Computed values

Experimentally, unstrained PtTe2 (P-3m1) has a volume of 24.43 Å³/atom (diffraction). Calculations on PtTe2 (P-3m1) (+0.5% uniaxial strain along [11-20]) with optB86b-vdW yield a volume of 25.1 Å³/atom. In the lab, Cs2O2 (Immm) shows a formation enthalpy of -497.87 kJ/mol, or -1.29 eV/atom (298.15 K). Calculations on CsO (Cmce) with GAM (remark: doubtful: it includes the strain energy of another functional's geometry) yield a formation energy of -0.79 eV/atom. With r2SCAN meta-GGA, we obtain for orthorhombic Sr2CdSi (Amm2, No. 38) (using the Sr2InSi cell parameters) a mean distance to the nearest neighbour of 3.048 Å and a mean distance from the Cd site to its 2 nearest neighbours of 2.694 Å. With DFT-LDA, we obtain for monoclinic BaSrBiTaO6 (Cm, No. 8) a volume of 14.8 Å³/atom.